Simulation summary

crystal & space group & system & experiment & theory & remark & result \\
\hline
tetragonal Mg4CBr4 & I4/mmm & - & - & DFT (LDA) & - & volume 19 Å^3/atom \\
tetragonal La3Ti2N3O4 & I-4m2 & [001] axis strained uniaxially by -1.5% & - & DFT-PBEsol & - & average Poisson strain 0.465 % \\
monoclinic InGaO3 & Cm & [010] axis strained uniaxially by -1.5% & unstrained InGaO3 (P63/mmc): volume = 11.42 Å³/atom (diffraction) & PET-OMat-S (machine-learned potential) & - & volume 13 Å^3/atom \\
orthorhombic TiWSi4 & F222 & - & - & RPBE & - & density of electronic states g(E) within roughly 0.2 eV on either side of the Fermi level 0.330 states/eV per atom \\
Ag3Sn & P-6m2 & - & Ag3Sn (Pmmn): volume = 18.49 Å³/atom (diffraction) & SevenNet-l3i5 (machine-learned potential) & - & volume 20 Å^3/atom \\
GeSi5N8 & R-3m & +1.5% biaxial strain in the (0001) plane, other dimensions held & - & PET-OMat-S+D3(BJ) (machine-learned potential) & - & strain energy 8.972 meV/atom; mean in-plane stress (negative in compression) 10.81 GPa \\
monoclinic CoPtGeSi & Pm & - & - & DFT-PBE & - & crystallographic density Dx 10.25 g/cm^3; average nearest-neighbour interatomic distance 2.383 Å; lattice parameter a 5.357 Å; length of lattice vector b 3.527 Å; c-axis lattice parameter 6.084 Å; conventional unit-cell parameter β 90.03 ° \\
hexagonal HfNbN2 & P-6m2 & pressure: 10 GPa & - & DFT-PBEsol & - & ΔV/V -2.983 % \\
trigonal Ag2ZnTiO4 & P-3m1 & - & - & MACE-MPA-0 (machine-learned potential) & - & volume 13 Å^3/atom \\
trigonal ordered CdS0.5Se0.5 & P3m1 & pressure: 2 GPa & - & Stillinger-Weber (force field) & without LO-TO splitting & maximum zone-center phonon frequency (no LO-TO splitting) 373 cm^-1 \\
rhombohedral AgTaO3 & R-3c & - & - & HSE06@PBE & - & calculated direct gap Eg,dir 3.868 eV \\
orthorhombic ordered Hf0.5Ti0.5Ge & Pmma & +1.5% biaxial strain parallel to (001) & - & DFT-PBE & - & volume 18 Å^3/atom \\
trigonal CSi5 & P3m1 & - & - & GFN1-xTB (tight binding) & - & volume 18 Å^3/atom \\
tetragonal Pb3Hf2O7 & I4/mmm & - & - & DFT-PBEsol & without LO-TO splitting & maximum zone-center phonon frequency (no LO-TO splitting) 709 cm^-1 \\
trigonal InGa2N3 & P3m1 & - & - & RPBE & - & volume 13 Å^3/atom \\
NaCl-type CaTe & - & [001] axis strained uniaxially by -1% & unstrained CaTe (Fm-3m): optical gap = 4.1 eV & revPBE & - & calculated band-gap energy 1.5 eV \\
trigonal CdGe2Cl6 & P-3m1 & - & - & rev-vdW-DF2 & doubtful & directional harmonic mean hole mass ⟨1/mh*⟩⁻¹ 2.333 m0 \\
RuCo2Ni & P4/mmm & - & - & MACE-MPA-0 (machine-learned potential) & without LO-TO splitting & maximum zone-center phonon frequency (no LO-TO splitting) 211 cm^-1 \\
tetragonal CuFe7C2 & P4/mmm & -1% biaxial strain parallel to (001) & - & DFT-PBE & - & magnetic moment 1.3 μB/atom \\
trigonal Ni2CoAl & P3m1 & pressure: 2.5 GPa & - & DFT (LDA) & - & calculated band-gap energy 0.0 eV \\
YNbCoAu & Amm2 & at 3 GPa & - & rSCAN & - & density of electronic states g(E) within roughly 0.2 eV on either side of the Fermi level 0.465 states/eV per atom; mean Fermi velocity ⟨vF⟩ 3.792 10⁵ m/s \\
orthorhombic Al2B2N3Sb & Amm2 & pressure: 4 GPa & - & DFT-PBE & - & largest Sb–ligand distance in the first coordination shell 2.908 Å; ΔV/V -5.072 % \\
rhombohedral HfLiTeSe & R3m & pressure: 8 GPa & - & PW91 & - & density of electronic states g(E) within roughly 0.2 eV on either side of the Fermi level 0.379 states/eV per atom; mean Fermi velocity ⟨vF⟩ 5.505 10⁵ m/s \\
Bi2O3 & Fd-3m & +1% biaxial strain in the (111) plane, other dimensions held & - & r2SCAN+D3(BJ) & - & average nearest-neighbour interatomic distance 2.116 Å; min. O–1NN distance 2.115 Å; largest O–ligand distance in the first coordination shell 2.117 Å \\